CHGNet 0.3.0 (machine-learned potential) predicts that rock-salt CdS (Fm-3m) has a shear modulus (Hill average) of 15.89 GPa, a Young's modulus (Hill average) of 44.52 GPa, an elastic constant C11 of 102.0 GPa, an elastic constant C12 of 61.88 GPa, an elastic constant C44 of 13.57 GPa and a Poisson's ratio (Hill average) of 0.401. In the lab, CdS (P63mc) shows a Young's modulus of 45 GPa. In the lab, CdS (hexagonal, P63mc) shows a shear modulus of 15 GPa (293 K, polycrystal average from single-crystal data) and a Poisson's ratio of 0.38 (293 K, polycrystal average from single-crystal data). PET-OMat-S (machine-learned potential) gives ScInZr2N4 (Cmmm) a shear modulus (Hill average) of 111.1 GPa and a Young's modulus (Hill average) of 281.7 GPa. SevenNet-0+D3(BJ) (machine-learned potential) gives ordered TiNCl0.5Br0.5 (Pmm2) a shear modulus (Hill average) of 26.97 GPa, a Young's modulus (Hill average) of 67.14 GPa and a Poisson's ratio (Hill average) of 0.245. DFT (PBEsol) gives Ba2TiPbO6 (Amm2) a shear modulus (Hill average) of 65.59 GPa, a Young's modulus (Hill average) of 164.5 GPa, a Poisson's ratio (Hill average) of 0.254, a longitudinal speed of sound in a polycrystal of 5.249 km/s and a transverse speed of sound in a polycrystal of 3.014 km/s. MACE-MPA-0 (machine-learned potential) gives Zr2SnBaO6 (Cmcm) a shear modulus (Hill average) of 72.73 GPa, a Young's modulus (Hill average) of 184.0 GPa, a Poisson's ratio (Hill average) of 0.265, a longitudinal speed of sound in a polycrystal of 6.271 km/s, a transverse speed of sound in a polycrystal of 3.547 km/s and an elastic Debye temperature of 472.5 K. DFT (PBE) gives NaIn5S8 (F-43m) a shear modulus (Hill average) of 13.29 GPa, a Young's modulus (Hill average) of 36.76 GPa, an elastic constant C11 of 58.53 GPa, an elastic constant C12 of 49.16 GPa and an elastic constant C44 of 25.83 GPa. MACE-MPA-0 (machine-learned potential) predicts that SnZrHf2O8 (C2/m) has a shear modulus (Hill average) of 96.38 GPa, a Young's modulus (Hill average) of 255.1 GPa, a Poisson's ratio (Hill average) of 0.323, a longitudinal speed of sound in a polycrystal of 6.530 km/s, a transverse speed of sound in a polycrystal of 3.338 km/s and an elastic Debye temperature of 498.9 K. DFT (PBE) gives Ga2LuLaO6 (P4/mmm) a shear modulus (Hill average) of 89.13 GPa, a Young's modulus (Hill average) of 229.7 GPa, an elastic constant C11 of 306.6 GPa, an elastic constant C12 of 125.7 GPa and an elastic constant C13 of 111.4 GPa. DFT (PBEsol) predicts that rutile (TiO2) has a shear modulus (Hill average) of 110.2 GPa, a Young's modulus (Hill average) of 284.5 GPa, an elastic constant C11 of 275.2 GPa, an elastic constant C12 of 197.7 GPa and an elastic constant C13 of 160.9 GPa. Experimentally, it has a shear modulus of 112.04 GPa (rutile, single crystal, 298 K, Hill average from single-crystal constants, ultrasonic pulse), a Young's modulus of 283 GPa (rutile, ceramic), a C11 of 267.4 GPa (rutile, single crystal), a C12 of 177 GPa and a C13 of 149.6 GPa (rutile, single crystal, 298 K, adiabatic). DFT (PBEsol) predicts that rock-salt SnSe has a shear modulus (Hill average) of 32.50 GPa, a Young's modulus (Hill average) of 81.74 GPa, an elastic constant C11 of 147.4 GPa, an elastic constant C12 of 10.59 GPa, an elastic constant C44 of 18.73 GPa and a Poisson's ratio (Hill average) of 0.258. Experimentally, SnSe (α, Pnma) has a shear modulus of 16 GPa, a Young's modulus of 39 GPa and a Poisson's ratio of 0.22. DFT (PBEsol) gives AlMgSe2I (P2/m) a shear modulus (Hill average) of 17.24 GPa, a Young's modulus (Hill average) of 44.23 GPa, a Poisson's ratio (Hill average) of 0.283, a longitudinal speed of sound in a polycrystal of 3.709 km/s and a transverse speed of sound in a polycrystal of 2.042 km/s. DFT-LDA gives InGaSe2 (R3m) a shear modulus (Hill average) of 18.03 GPa, a Young's modulus (Hill average) of 45.18 GPa, an elastic constant C11 of 84.78 GPa, an elastic constant C12 of 25.04 GPa, an elastic constant C13 of 13.40 GPa and an elastic constant C33 of 33.48 GPa.